Computed values

PBE gives trigonal EuGeN2 [P3m1] a formation energy of -0.30 eV/atom. PET-OMat-S (machine-learned potential) gives orthorhombic B5N6Sc [Amm2] (remark: doubtful: it includes the strain energy of another functional's geometry) a formation energy of -0.81 eV/atom. optB88-vdW predicts that monoclinic GeO8Si3 [C2] has a formation energy of -2.57 eV/atom. PET-OMAD-S (machine-learned potential) gives InAl2BN4 [Pm] a formation energy of -0.78 eV/atom. PW91 predicts that AgSe [C2/c] (remark: doubtful: it relaxed to a cell whose proportions differ from the given one's by over 8%) has a formation energy of -0.02 eV/atom. SevenNet-l3i5 (machine-learned potential) gives hexagonal HfSi2W2Zr [P-62m] a formation energy of -0.63 eV/atom. In the lab, Mg3As2 (phase not stated) shows a formation enthalpy of -440 kJ/mol, or -0.91 eV/atom (298 K, Knudsen effusion mass spectrometry). PET-OMat-S+D3(BJ) (machine-learned potential) gives beta-Mg3As2 [P-3m1] a formation energy of -0.60 eV/atom. In experiments on YBa2Cu3O7 (Pmmm), the formation enthalpy is -2660 kJ/mol (solution calorimetry). revTPSS predicts that YBa2Cu3O7 [Pmmm] (remark: doubtful: it includes the strain energy of another functional's geometry) has a formation energy of -1.82 eV/atom. PBE+U predicts that monoclinic EuGe3Ni8 [C2/c] has a formation energy of -0.31 eV/atom. SevenNet-l3i5 (machine-learned potential) predicts that Zn4TeSeS2 [Cm] has a formation energy of -0.65 eV/atom. PBEsol gives Sc6AlN7 [C2/m] a formation energy of -1.92 eV/atom. PBE predicts that cubic CCr4N3 [Pm-3m] (remark: not the ground state; doubtful) has a formation energy of -0.44 eV/atom.